[PBEsol] WMoC in No. 160: volume = 12.2 Å³/atom
[PET-MAD-S 1.6+D3(BJ) (machine-learned potential)] B₃N₂As in No. 119, -2% axial strain in the [100] direction: volume = 7.9 Å³/atom
[r2SCAN] HfTi3Al2C2 in P3m1: volume = 14.6 Å³/atom
[PBEsol] NaAlSi in No. 129, +1% (001) biaxial strain: volume = 20.8 Å³/atom [measured: unstrained NaAlSi (P4/nmm): volume = 21.03 Å³/atom (diffraction)]